First-principles data

[PET-OMAD-S (machine-learned potential)] Si3Ge2Sn [P3m1]: volume per atom = 23.0 A^3/atom
[DFT-PBE] hexagonal MnTe, -3% equibiaxial strain in (0001) (remark: doubtful): DOS near E_F (about ±0.2 eV) = 0.104 states/eV per atom
[PBE+D3] K4Cl3Br [R-3m]: frequency of the lowest Γ-point optical mode (negative values denote imaginary frequencies) = 46.24 1/cm
[DFT-PBEsol] LaAgOS [P3m1], at 0.5 GPa: volume change = -0.580 %
[DFT (r2SCAN)] TaSnSe4 [P2/m], +4.5% axial strain in the [001] direction: calculated band-gap energy = 0.00 eV
[DFT-PBEsol] Zn2SSe [R3m], +2.4% axial strain in the [0001] direction (remark: without LO-TO splitting): top zone-centre optical mode = 289 1/cm
[DFT (r2SCAN)] Ru2B3 [P6_3/mmc], +1% equibiaxial strain in (0001): DOS near E_F (about ±0.2 eV) = 0.194 states/eV per atom, strain energy E_s = 3.658 meV/atom, ⟨σ_∥⟩ (tension positive) = 5.940 GPa
[DFT-PBEsol] tetragonal zircon BiVO4 [I4_1/amd], at 9 gigapascals (remark: without LO-TO splitting): top zone-centre optical mode = 907 1/cm; vs lab value: BiVO4 (I41/amd) at ambient pressure: highest zone-centre phonon = 858 cm⁻¹ (Raman)